crystal  symmetry  system  experiment  method  remark  result
Ga5As3Sb2  I-4m2  (100) surface, 4.1 Å film  GaAs0.6Sb0.4 (alloy, F-43m): band gap 0.95 eV (298 K, E0 transition; flash-evaporated films and bulk samples, optical measurement)  r2SCAN  -  computed E_g^dir 1.175 eV
(0001)-oriented Ir3Ru surface  P63/mmc  10.9 Å slab  -  HSE06  -  computed band gap E_g 0.00 eV
FeCoPt2  Pmmm  (110) surface, 4.3 Å film  -  PBEsol  -  surface energy γ 2.03 J/m^2
Zr5C2N3  I4/mmm  (110) surface, 6.9 Å film  -  SOGGA  -  average DOS within approximately ±0.2 eV of the Fermi level 0.275 states/eV per atom
Ca3LaAl8  R3m  -  -  PBEsol  -  B_0 62 GPa
(100)-oriented BeTe3Zn2 surface  Imm2  4.2 Å slab  -  HSE06  -  conduction band minimum below the vacuum level 2.65 eV
AsLa2Te  Pmmn  -  -  PET-OMAD-S (machine-learned potential)  -  formation enthalpy -1.45 eV/atom
(11-20)-oriented GeIKO6 surface  P312  10.1 Å slab  -  PBEsol  -  computed band gap E_g 0.98 eV
BaSr2CaS4  Cmmm  -  -  PBEsol  -  mean atomic volume 26.7 Å^3/atom
Au8HfSc5  Cmmm  -  -  r2SCAN  doubtful: the average over energy may be far from the value at the Fermi level itself, and can even change the other way  average DOS within approximately ±0.4 eV of the Fermi level 0.680 states/eV per atom
post-titanite CaGe2O5  -  -  a = 7.306, b = 8.268, c = 5.714 Å (single crystal, 298 K, single-crystal X-ray diffraction, on the paper's own axes)  r2SCAN  -  cell length a 7.314 angstrom; b 8.294 angstrom; lattice constant c 5.722 angstrom
YCu4Ga2  I4/mmm  -  -  r2SCAN  -  cell length a 6.377 angstrom; lattice constant c 5.044 angstrom; crystallographic density D_x 7.813 g/cm3; average nearest-neighbour interatomic distance 2.500 angstrom; average distance from Ga to its 10 nearest neighbors 2.617 angstrom